| compound | space group | case | experimental value | functional | calculated bandgap [eV] |
|---|---|---|---|---|---|
| As2Se3 | C2/m | under biaxial strain of -2% in the (100) plane | unstrained As2Se3 (amorphous): optical gap 1.76 eV (298 K, Tauc gap) | HSE06@PBE | 0.74 |
| CaCdS2O8 | Amm2 | +1.2% strain applied along the [100] axis | - | HSE06@PBE | 5.43 |
| ordered PbSe0.5Te0.5 | P3m1 | keeping the Hg2SeTe lattice | unstrained PbSe0.5Te0.5 (alloy, Fm-3m): band gap 0.3 eV (300 K, optical gap) | PBEsol0 | 0.00 |
| ordered W0.6Mo0.4 | Fmmm | -3.6% biaxial strain in (100), no Poisson relaxation | - | PBEsol | 0.00 |
| ZrSn3S8 | P-3m1 | - | - | HSE06 | 1.72 |
| LiAsF6 | R-3 | - | - | HSE06@PBE | 7.44 |
| SiC | P3m1 | -1.2% biaxial strain in the (10-10) plane | unstrained SiC (4H, P63mc): band gap 3.2 eV (scanning tunnelling spectroscopy) | GW (G0W0 from PBEsol) | 2.50 |
| ordered Mg0.5Zn0.5Br2 | Cmmm | - | - | GW (G0W0 from PBE) | 4.08 |
| BN | Fmm2 | -1% strain applied along the [010] axis | unstrained BN (h-BN, P63/mmc): band gap 6.1 eV | LDA | 3.15 |
| HfO2 | P4_2/nmc | - | HfO2 (phase not stated): band gap 6.0 eV | HSE06@PBE | 6.40 |
| Ge2SbGaTe5 | P3m1 | under biaxial strain of -1.2% in the (0001) plane | - | RPBE | 0.00 |
| TaNbMo2P4 | Amm2 | +3% biaxial strain in the (001) plane | - | PBEsol | 0.00 |
| CdHgTe2 | P3m1 | at 4 GPa | - | HSE06 | 0.60 |
| MgPb2TeO6 | Fm-3m | -0.5% biaxial strain in the (001) plane | - | HSE06@PBE | 3.93 |
| Sb2Te | P4/nmm | - | - | PBE+D3 | 0.00 |
| ordered Ge0.5Sn0.5Se2 | - | sheet | - | PBE0@PBE | 1.54 |